Simulation summary

Compound, Space group, System, Functional, Theoretical minimum vertical band gap [eV], measured
In3GaYN5, R3m, -, SCAN, 0.407, -
MgGeN2, P3m1, (0001)-plane biaxial strain: -0.5%, HSE03, 1.063, "MgGeN2 (Pna21): band gap = 4.28 eV (film, optical transmittance)"
MgH4O2Cl2, C2/m, -, GW (G₀W₀@PBE), 8.455, -
rhombohedral KNbO3, R3m, at a pressure of 6 GPa, DFT (LDA), 2.584, -
Li3P, Fm-3m, -, GW (G₀W₀@PBE), 4.202, -
CdZn5S6, P3m1, "+3% biaxial strain in the (0001) plane, other dimensions held", HSE06@PBE, 2.413, -
HfPtS2Se2, Pm, -1% axial strain in the [010] direction, DFT (LDA), 0.533, -
defect chalcopyrite HgAl2S4, -, at a pressure of 2 GPa, HSE06@PBE, 3.353, -